When ZnMn2Se4 (space group Fd-3m) (transition: Curie) is calculated with PBE linear response, mean field, the mean-field Curie temperature by linear response is 302 K. We ran r2SCAN on Cu2SiTe3 (space group Imm2) and found that its density is 5.73 g/cm³, its energy above competing phases is 23 meV/atom, its cohesive energy is 3.32 eV/atom and its states at Fermi level is 0.12 per eV per atom. Experimentally, Cu2SiTe3 (phase not stated) has a density of 5.47 g/cm³. We ran r2SCAN+U on MnPd3O6 (space group Cmmm) and found that its net magnetic moment is 0.00 μB/atom. When cobalt trifluoride (space group Fd-3m) is calculated with r2SCAN+rVV10, the volume is 15.8 Å³/atom. Experimentally, CoF3 (R-3c) has a volume of 12.09 Å³/atom (diffraction).